Calculated properties

| Compound | Space group | System | measured | Theory | Remark | Result |
|---|---|---|---|---|---|---|
| TiSiO$_{4}$ | Cmmm, No. 65 | +1.5% biaxial strain in the (001) plane | - | rigid-ion Morse (force field) | - | energy relative to the unstrained cell 5.483 meV/atom; mean in-plane stress, positive in tension 6.007 GPa |
| BaSrCu2O4 | Amm2 | - | - | DFT-PBEsol | doubtful: it includes the strain energy of another functional's geometry | energy of formation -1.68 eV/atom |
| MgAg$_{6}$O$_{4}$ | P6$_{3}$mc, No. 186 | - | - | DFT-PBE | doubtful | density of states within about 0.4 eV of the Fermi level 0.188 states/eV per atom |
| BiCs$_{3}$SbBr$_{9}$ | P3m1, No. 156 | +1.2% uniaxial strain along [1-100] | - | PET-OMAD-S (machine-learned potential) | - | energy relative to the unstrained cell 0.225 meV/atom; uniaxial stress, positive in tension 0.154 GPa |
| Y$_{4}$N$_{3}$F$_{3}$ | C2, No. 5 | - | - | DFT-r2SCAN | - | mean electron mass 0.60 m_e |
| orthorhombic VLaO$_{3}$ | - | - | ordered moment 1.2 μB (for V) | DFT-PBEsol | doubtful | largest spin moment on one atom 1.720 μB |
| Pb$_{2}$Li$_{7}$ | Cmmm, No. 65 | - | - | PET-OMAD-S (machine-learned potential) | - | energy of formation -0.35 eV/atom |
| TaSi$_{5}$C$_{6}$ | P3m1, No. 156 | -0.8% biaxial strain in the (11-20) plane | - | LAK | - | density of states within about 0.4 eV of the Fermi level 0.140 states/eV per atom |
| YInGa2N4 | Pmmm | at 5 GPa | - | DFT-PBEsol | - | lattice constant a 3.200 Å; lattice constant b 4.551 Å; lattice constant c 6.298 Å; density 7.227 g/cm³; mean distance to the nearest neighbour 2.235 Å; shortest distance from Y to its first shell of neighbours 2.275 Å |
| TiGeO4 | Pmn21 | - | - | DFT-PBE | - | static permittivity 118.6 |
| TlGeI$_{3}$ | R3m, No. 160 | +0.8% uniaxial strain along [0001] | - | DFT (LDA) | - | hole mass (harmonic mean over directions) 0.265 m_e |
| Pt | Fm$\bar{3}$m, No. 225 | - | shear modulus 64 GPa (approximate, depends on sample preparation), Young's modulus 168 GPa (isotropic), C11 358 GPa (fcc), C12 251 GPa (cubic, single crystal, 298 K) | DFT (LDA) | - | density of states within about 0.2 eV of the Fermi level 1.735 states/eV per atom; mean Fermi velocity 4.513 10⁵ m/s; shear modulus (Hill average) 75.64 GPa; Young's modulus (Hill average) 209.9 GPa; elastic constant C11 387.8 GPa; elastic constant C12 273.1 GPa |
| ordered MnSe$_{0.5}$Te$_{0.5}$ | P$\bar{4}$m2, No. 115 | - | - | MACE-MPA-0 (machine-learned potential) | not the ground state | elastic constant C44 18.29 GPa |
| Ba2CaSn3O9 | P4/mmm | - | - | rigid-ion Morse (force field) | - | bulk modulus 155 GPa |
| TiZrHfN$_{3}$ | I4mm, No. 107 | - | - | SevenNet-l3i5 (machine-learned potential) | - | volume 11.3 Å³/atom |
| ordered CdSe$_{0.5}$Te$_{0.5}$ | P3m1, No. 156 | - | - | DFT-HSE06 | - | calculated smallest direct gap 0.700 eV |
| ZrHfBr$_{4}$Cl$_{4}$ | P2, No. 3 | +3% uniaxial strain along [100] | - | PBE+D3(BJ) | - | volume 30.5 Å³/atom |
| Al4P3As | Amm2 | +2.4% uniaxial strain along [010] | - | DFT-HSE06 | - | calculated band gap 2.04 eV |
| MoOS | F-43m | +1.8% shear strain between [001] and [110] | - | DFT (LDA) | - | calculated band gap 0.00 eV |
| rock-salt GeS | Fm-3m | - | - | SevenNet-0 (machine-learned potential) | - | shear modulus (Hill average) 26.77 GPa; Young's modulus (Hill average) 69.11 GPa; elastic constant C11 167.6 GPa; elastic constant C12 -1.14 GPa; elastic constant C44 9.19 GPa |
| CrMo$_{3}$N$_{4}$ | P$\bar{6}$m2, No. 187 | +1.6% biaxial strain in the (0001) plane | - | DFT-PBE | - | density of states within about 0.2 eV of the Fermi level 0.574 states/eV per atom; energy relative to the unstrained cell 9.794 meV/atom; mean in-plane stress, positive in tension 9.982 GPa |
| WPO$_{5}$ | Pnma, No. 62 | +2% uniaxial strain along [010] | unstrained WPO5 (Pna21): volume 13.67 Å³/atom (diffraction) | DFT-PBEsol | - | volume 14.3 Å³/atom |
| WVN$_{2}$ | P4/mmm, No. 123 | on the lattice of TiWN2 | - | DFT-PBE | - | mean distance to the nearest neighbour 2.141 Å; mean distance from the V site to its 6 nearest neighbours 2.150 Å |
| Cu3Au-type PtNi$_{3}$ | - | - | a = 3.67 Å (cP4) | DFT-PBE | - | lattice constant a 3.655 Å; density 12.62 g/cm³; mean distance to the nearest neighbour 2.584 Å |